## In2AlAs3 in P3m1, on the lattice of In2AlP3
HSE06@PBE results
calculated smallest direct gap: 1.579 eV

## wurtzite boron phosphide
DFT-LDA results
calculated smallest direct gap: 2.718 eV
experiment: BP (F-43m): smallest direct gap = 4.25 eV (film, photo- and electroreflectance)

## ScGe₂SbTe₅ in P3m1, +1% biaxial strain in the (0001) plane
PBEsol0 results
calculated smallest direct gap: 1.262 eV

## ordered Sn₀.₅Ge₀.₅Se in Pmn2₁
HSE06@PBE results
calculated smallest direct gap: 1.177 eV

## ordered Ti₀.₅Hf₀.₅O₂ in Cmmm
B3PW91 results
calculated smallest direct gap: 4.038 eV

## MgZn5O6 in R3, at 4 GPa
optB88-vdW results
calculated smallest direct gap: 1.401 eV

## ordered Sc₀.₅In₀.₅N in R3̄m, +3% uniaxial strain along [0001]
GW (G0W0@PBE) results
calculated smallest direct gap: 2.694 eV

## OsSbSe in P2₁/c, +2.4% biaxial strain in the (001) plane, other dimensions held
HSE06 hybrid DFT results
calculated smallest direct gap: 1.915 eV

## Sb₂STe₂, two-dimensional structure, -2.4% biaxial strain in its plane
PBE0@PBE results
calculated smallest direct gap: 2.126 eV

## RbAsF6 in R-3
HSE06@PBE results
calculated smallest direct gap: 8.179 eV

## tungsten diselenide, two-dimensional structure, +2% biaxial strain in its plane
GFN1-xTB (tight binding) results
calculated smallest direct gap: 1.745 eV

## Zn₂MgO₃ in Cm, +1.2% biaxial strain in the (100) plane
TPSS results
calculated smallest direct gap: 1.594 eV
experiment: Zn2MgO3 (alloy, P63mc): band gap = 3.99 eV (film, optical transmission)

## C₃Si in P4̄m2, -1% biaxial strain in the (001) plane
GW (G0W0@PBE) results
calculated smallest direct gap: 2.772 eV

## ordered Hg₀.₅Mg₀.₅Se in P6₃mc
PBE0 results
calculated smallest direct gap: 1.797 eV

## LaCaNaBr₆ in P312
HSE06@PBE results
remark: doubtful
calculated smallest direct gap: 7.160 eV

## HfO2 in P42/nmc, at 8 GPa
DFT (PBEsol) results
calculated smallest direct gap: 4.682 eV
experiment: HfO2 (phase not stated) at ambient pressure: smallest direct gap = 5.9 eV

## cubic perovskite calcium hafnate in Pm3̄m, at 9 GPa
HSE06@PBE results
calculated smallest direct gap: 5.943 eV

## PbZnO₂ in P4mm
vdW-DF-cx results
remark: doubtful: it relaxed to a cell whose proportions differ from the given one's by over 8%
calculated smallest direct gap: 1.912 eV

## InAl₂N₃ in P3̄m1
DFT (PBE) results
calculated smallest direct gap: 2.661 eV

## AlBN₂ in Pmm2, at 2 GPa
HSE06@PBE results
calculated smallest direct gap: 3.907 eV

## ordered Hf₀.₂₅Zr₀.₇₅O₂ in R3̄m
DFT (PBEsol) results
calculated smallest direct gap: 3.696 eV

## ordered Sc₀.₈In₀.₂N in R3̄m
DFT-LDA results
calculated smallest direct gap: 1.289 eV

## ordered GaP₀.₄As₀.₆ in I4̄m2, -1.6% biaxial strain in the (001) plane
DFT-LDA results
calculated smallest direct gap: 1.073 eV
experiment: unstrained GaP0.4As0.6 (alloy, F-43m): band gap = 1.91 eV (300 K)

## perovskite potassium magnesium trifluoride, +1.5% uniaxial strain along [110]
HSE06@PBE results
calculated smallest direct gap: 9.730 eV